DFT results

According to LDA, tetragonal Al2 Ga1 In1 N4 (I4̄) (under uniaxial strain of -2.4% in the [100] direction) (remark: without LO-TO splitting) has a highest phonon wavenumber at q = 0 (without LO–TO splitting) of 726 1/cm.
According to SevenNet-0 (machine-learned potential), tetragonal Ag1 Li1 O1 (P4/mmm) (remark: without LO-TO splitting) has a highest phonon wavenumber at q = 0 (without LO–TO splitting) of 532 1/cm.
At the PBE level, orthorhombic Si2 Ta1 Ti1 (Cmmm) (under biaxial strain of +1.6% in the (010) plane) (remark: without LO-TO splitting) shows a highest phonon wavenumber at q = 0 (without LO–TO splitting) of 342 1/cm.
According to LDA, hexagonal Be1 Si1 Zr1 (P6₃/mmc) (under biaxial strain of -3% in the (112̄0) plane) (remark: without LO-TO splitting) has a highest phonon wavenumber at q = 0 (without LO–TO splitting) of 736 1/cm.
At the PBE+D3(BJ) level, monoclinic S2 Se2 Sn1 Zr1 (P2/m) (remark: without LO-TO splitting) shows a highest phonon wavenumber at q = 0 (without LO–TO splitting) of 309 1/cm.
At the PET-MAD-S 1.6 (machine-learned potential) level, trigonal C1 N5 Ti6 (P3̄m1) (remark: without LO-TO splitting) shows a highest phonon wavenumber at q = 0 (without LO–TO splitting) of 625 1/cm.
According to r2SCAN, rock salt AlN (remark: without LO-TO splitting) has a highest phonon wavenumber at q = 0 (without LO–TO splitting) of 475 1/cm. In experiments on AlN (F-43m), the highest zone-centre phonon is 646 cm⁻¹ (film, infrared spectroscopic ellipsometry).
At the SevenNet-l3i5 (machine-learned potential) level, rhombohedral ordered GaP₀.₆As₀.₄ (R3m) (remark: without LO-TO splitting) shows a highest phonon wavenumber at q = 0 (without LO–TO splitting) of 341 1/cm.